DFT results

Calculations on Zr6CI12 (R-3) with DFT-HSE06 yield a computed direct band gap of 0.74 eV. With r2SCAN+U, we obtain for La5V2O12 (C2) a computed direct band gap of 1.57 eV and a computed Eg (with SOC) of 1.47 eV. With DFT-HSE06, we obtain for Cu2CdSnTe2Se2 (C2) a computed direct band gap of 0.73 eV, a theoretical density of 5.80 g/cm^3 and a decomposition energy (negative if stable) of 10 meV/atom. With r2SCANh, we obtain for monoclinic Bi₂TeO₆ (P2₁/c, monoclinic) a computed direct band gap of 3.12 eV, a computed Eg (with SOC) of 3.02 eV and a theoretical density of 9.01 g/cm^3. With DFT-HSE06, we obtain for tetragonal Ca₃Fe₂Zr₂SiO₁₂ (I4₁/acd, tetragonal) a computed direct band gap of 4.37 eV. Calculations on trigonal Sm₆Ge₃Se₁₄ (P3, trigonal) with DFT-HSE06 (remark: 4f levels left out) yield a computed direct band gap of 1.87 eV. Calculations on monoclinic NaDyO₂ (C2/c, monoclinic) with DFT-HSE06 (remark: 4f levels left out) yield a computed direct band gap of 5.78 eV. With DFT-HSE06, we obtain for monoclinic Ag₂CdSiSe₂S₂ (C2, monoclinic) a computed direct band gap of 1.90 eV. With DFT-HSE06, we obtain for orthorhombic CdBeS₂ (Pna2₁, orthorhombic) a computed direct band gap of 3.60 eV. With DFT-HSE06, we obtain for h-boron nitride (P6₃/mmc, hexagonal) a computed direct band gap of 6.02 eV. Experimentally, BN (hexagonal layered, P63/mmc) has a smallest direct gap of 6.36 eV (film, 300 K, photocurrent excitation spectroscopy). Calculations on orthorhombic BaYCuSe₃ (Cmcm, orthorhombic) with DFT-HSE06 yield a computed direct band gap of 2.12 eV, a computed Eg (with SOC) of 1.74 eV, a theoretical density of 5.61 g/cm^3 and a decomposition energy (negative if stable) of -55 meV/atom. Calculations on trigonal Mg₆Se₅S (P31m, trigonal) with DFT-HSE06 yield a computed direct band gap of 3.75 eV. With DFT-HSE06, we obtain for triclinic SrY₂Si₃O₁₀ (P1̄, triclinic) a computed direct band gap of 6.98 eV. Calculations on olivine-type Mn₂SiS₄ with HSEsol yield a computed direct band gap of 2.39 eV, a theoretical density of 3.25 g/cm^3 and a decomposition energy (negative if stable) of -26 meV/atom. Experimentally, Mn2SiS4 (phase not stated) has a density of 3.17 g/cm³ (orthorhombic, X-ray density). With DFT-HSE06, we obtain for SmB3O6 (C2/c) (remark: 4f levels left out) a computed direct band gap of 7.55 eV and a computed Eg (with SOC) of 7.43 eV. With DFT-HSE06, we obtain for half-Heusler ErNiBi (F4̄3m, cubic) (remark: 4f levels left out) a computed direct band gap of 1.06 eV. Calculations on hexagonal diyttrium dioxide sulfide with DFT-HSE06 yield a computed direct band gap of 4.41 eV. Calculations on Ag2CdSnSeS3 (P1) with HSE06+D3 yield a computed direct band gap of 1.41 eV, a theoretical density of 5.28 g/cm^3 and a decomposition energy (negative if stable) of 21 meV/atom. Calculations on triclinic Li₄Sn₃V₅O₁₆ (P1, triclinic) with DFT-HSE06 yield a computed direct band gap of 1.84 eV. Calculations on chalcopyrite silver gallium disulfide (I4̄2d, tetragonal) with DFT-HSE06 yield a computed direct band gap of 2.29 eV and a computed Eg (with SOC) of 2.28 eV. Experimentally, it has a band gap of 2.73 eV (chalcopyrite, 300 K) and a band gap of 2.73 eV. With DFT-HSE06, we obtain for trigonal Al₂SiTe (P3̄m1, trigonal) a computed direct band gap of 0.72 eV and a computed Eg (with SOC) of 0.42 eV. Calculations on rhombohedral RbPrO₂ (R3̄m, rhombohedral) with DFT-HSE06 (remark: 4f levels left out) yield a computed direct band gap of 4.82 eV and a computed Eg (with SOC) of 4.73 eV. With r2SCANh, we obtain for cubic Si₃As₄ (P4̄3m, cubic) a computed direct band gap of 1.18 eV, a computed Eg (with SOC) of 1.09 eV, a theoretical density of 4.23 g/cm^3 and a decomposition energy (negative if stable) of 71 meV/atom. With DFT-HSE06, we obtain for Na2CdSnS4 (I-4) a computed direct band gap of 3.01 eV and a computed Eg (with SOC) of 3.01 eV. Calculations on orthorhombic C₈N₂F₄ (P2₁2₁2₁, orthorhombic) with DFT-HSE06 yield a computed direct band gap of 4.21 eV. Calculations on defect chalcopyrite cadmium indium telluride with HSE06+D3 yield a computed direct band gap of 1.72 eV, a theoretical density of 6.03 g/cm^3 and a decomposition energy (negative if stable) of -19 meV/atom. As measured, it has a smallest direct gap of 1.25 eV and a density of 5.9 g/cm³ (defect chalcopyrite). With DFT-HSE06, we obtain for orthorhombic potassium ethanedioate (K₂C₂O₄) (Pbam, orthorhombic) a computed direct band gap of 4.38 eV. Calculations on perovskite praseodymium scandium oxide with DFT-HSE06 (remark: 4f levels left out) yield a computed direct band gap of 6.10 eV. As measured, PrScO3 (Pnma) has a band gap of 4.74 eV. With DFT-HSE06, we obtain for NaBaP (P-62m) a computed direct band gap of 1.55 eV, a theoretical density of 3.73 g/cm^3 and a decomposition energy (negative if stable) of -73 meV/atom. With DFT-HSE06, we obtain for monoclinic Ge(TeO₃)₂ (P2₁/c, monoclinic) a computed direct band gap of 5.45 eV. With DFT-HSE06, we obtain for trigonal Mg₂In₂Te₅ (P3̄m1, trigonal) a computed direct band gap of 1.15 eV. With DFT-HSE06, we obtain for orthorhombic BaDyCuTe₃ (Cmcm, orthorhombic) (remark: 4f levels left out) a computed direct band gap of 1.44 eV.